First-principles data

Nb3TiO8(010) slab in Cmmm, no. 65, thickness t = 10.4 Å
functional: GGA-PBE
work function φ: 4.05 eV

TiSi, (100)-oriented slab, t ≈ 10 Å, outermost Si atoms replaced with C
functional: PW91
work function φ: 3.01 eV

Ru2P(010) slab in Pnma, no. 62, thickness t = 7.7 Å
functional: GGA-PBEsol
work function φ: 4.99 eV

B2 MgAu(110) slab in Pm-3m, no. 221, thickness t = 16.1 Å
functional: LDA
work function φ: 4.34 eV

ordered Sc0.6In0.4N(100) slab in C2/m, no. 12, thickness t = 4.6 Å
functional: r²SCAN
work function φ: 5.07 eV

FeTi2S2Se2(001) slab in C2/m, no. 12, thickness t = 5.2 Å
functional: GGA-PBE
remark: doubtful
work function φ: 4.95 eV

Zr3Ru3VSi2(10-10) slab in P-62m, no. 189, thickness t = 17.2 Å
functional: r²SCAN
work function φ: 3.45 eV

MoGeSi in I4mm, (110) surface, 9.3 Å film
functional: GGA-PBE
work function φ: 4.25 eV

RuNiGe2(110) slab in P4/mmm, no. 123, thickness t = 6.4 Å
functional: r²SCAN
work function φ: 4.63 eV

Sc2InN3(100) slab in P21/m, no. 11, thickness t = 5.5 Å
functional: GGA-PBE
work function φ: 4.97 eV

Pb4SnS2Te3(11-20) slab in R-3m, no. 166, thickness t = 6.6 Å
functional: r²SCAN
remark: doubtful
work function φ: 4.19 eV

hcp Re(11-20) slab in P63/mmc, no. 194, thickness t = 9.7 Å
functional: r2SCAN+SOC
work function φ: 4.50 eV
measured: work function 5.08 eV (single crystal, (11-20) face, clean surface, field emission)

GaNbSi2(001) slab in P21, no. 4, thickness t = 5.0 Å
functional: GGA-PBEsol
work function φ: 4.69 eV

SrIn2, (10-10)-oriented slab, thickness ≈ 9 Å
functional: GGA-PBE
work function φ: 3.93 eV

Bi3Se4 in R-3m, sheet, 1 layer
functional: PBE+D3(BJ)
work function φ: 4.52 eV

LiZn3(0001) slab in P63/mmc, no. 194, thickness t = 6.4 Å
functional: GGA-PBEsol
work function φ: 4.25 eV

YScNb2Se12, sheet
functional: MS2
remark: doubtful
work function φ: 5.62 eV

NiAs-type NiTe(11-20) slab in P63/mmc, no. 194, thickness t = 7.9 Å
functional: GGA-PBEsol
work function φ: 4.62 eV

ordered Ta0.5Nb0.5N(11-20) slab in P-6m2, no. 187, thickness t = 7.4 Å
functional: r²SCAN
work function φ: 4.38 eV

rock-salt InAs in Fm-3m, (001) surface, 8.6 Å film
functional: GGA-PBE
work function φ: 4.69 eV
measured: InAs (F-43m): work function 5.07 eV

ordered GeS0.5Se0.25Te0.25, neutral Ge on the Te site (Ge_Te) in a sheet, simulation box of 32 atoms
functional: PBE+rVV10L
work function φ: 4.39 eV

FeNiB2(010) slab in P21/m, no. 11, thickness t = 9.0 Å
functional: WC
work function φ: 5.30 eV

NbReSi4 in C2/m, (100) surface, 11.9 Å film
functional: GGA-PBE
work function φ: 5.06 eV

tetragonal WSi2(001) slab, thickness t = 15.6 Å
functional: r²SCAN
work function φ: 4.61 eV
measured: WSi2 (I4/mmm): work function 4.62 eV

1T-TaS2, 2D sheet, 2-layer stack
functional: r²SCAN
work function φ: 5.19 eV
measured: TaS2 (P-3m1): work function 5.2 eV

Ta3MoSe5S3, sheet
functional: r²SCAN
work function φ: 5.68 eV

BN, Zn substituting for B in a sheet, under +1.6% of biaxial strain in its plane, 1 in 16
functional: GGA-PBEsol
remark: doubtful
work function φ: 5.71 eV

GeSb2Te4 in R3m, no. 160, 2D sheet, 2-layer stack
functional: LDA
remark: doubtful
work function φ: 4.48 eV

zinc blende FeN(110) slab in F-43m, no. 216, thickness t = 10.3 Å
functional: GGA-PBEsol
remark: doubtful
work function φ: 5.22 eV

FeTe2, (010)-oriented slab, thickness ≈ 9 Å
functional: GGA-PBEsol
work function φ: 4.76 eV

ZrPtSi2(010) slab in Pmc21, no. 26, thickness t = 6.9 Å
functional: GGA-PBEsol
work function φ: 3.06 eV

AgCuAl2, (110) film, about 8 Å thick
functional: LDA
work function φ: 4.56 eV